Calculated properties

Compound	Space group	System	Method	Result	measured
Nb₂Se	C2/m	-	r²SCAN	volume 18.8 Å^3/atom	volume = 18.51 Å³/atom (diffraction)
GdS2	P21/c	-	r²SCAN	volume 20.7 Å^3/atom	-
TaSe₅	Cmcm	-	rev-vdW-DF2	formation energy per atom -0.39 eV/atom	-
inverse spinel nickel ferrite	Imma	gap: HSE06, wavelength: 589, thickness: 50	r2SCAN+U with independent particles and HSE06's gap, at 589 nm	real part of the refractive index at 589 nm (provided the direct gap exceeds the photon energy) 2.39; optical birefringence at λ = 589 nm (provided ħω is below the direct bandgap) 0.095	-
CdCu₂GeSeS₃	Cm	-	perturbation theory (r2SCAN)	high-frequency dielectric constant used as input to AMSET 8.8	-
zircon lutetium orthovanadate	-	-	r2SCAN+D4	incompressibility 153 GPa	bulk modulus = 147 GPa (powder, high-pressure X-ray diffraction in methanol-ethanol)
AlSiTe₃	P3̄1m	(101̄3) slab	r2SCAN+rVV10	surface energy 0.25 J/m2	-
BeZnTe₂	I4̄2d	-	HSEsol	calculated Eg 2.67 eV	-